First-principles data

Crystal, Space group, measured, Functional, Enthalpy of formation [eV/atom]
LiMnVF₆, "P4₂nm, tetragonal", -, HSE06, -3.17
Mg₂TiN₂, "P3̄m1, trigonal", -, r²SCAN+rVV10, -1.23
RbCrV₂O₇, "P2/c, monoclinic", -, r²SCAN+U, -2.40
Y₂Zn₁₇, "R3̄m, rhombohedral", "formation enthalpy -533 kJ/mol (298 K, Zn vapour pressure)", PBEsol, -0.27
ZrWO₄, "P2/c, monoclinic", -, r²SCAN, -2.71
Y₃ScO₆, "Ia3̄, cubic", -, HSE06, -3.70
ZnGaPS, "Pmn2₁, orthorhombic", -, r²SCAN, -0.73
Lu3AlO6, P21/m, -, r²SCAN+rVV10, -3.72
NbAs₃O₈, "Pc, monoclinic", -, r²SCAN, -1.67
VF₃, "R3̄c, rhombohedral", formation enthalpy -3.272 eV/atom (quoted experimental enthalpy), r²SCAN, -3.28
Th₃Cd₂C, "Cmmm, orthorhombic", -, r²SCAN, -0.29
celestine (SrSO4), Pnma, formation enthalpy -1450 kJ/mol (at 298 K), r²SCAN+rVV10, -2.49
Cr2Ga, I4/mmm, -, r²SCAN, -0.08
Sm₂RhCu, "P2₁/m, monoclinic", -, r²SCAN, -0.55
ZrSnF₆, "Cmme, orthorhombic", -, r²SCAN+rVV10, -3.47
Cu6MnTaS8, F-43m, -, r²SCAN, -0.59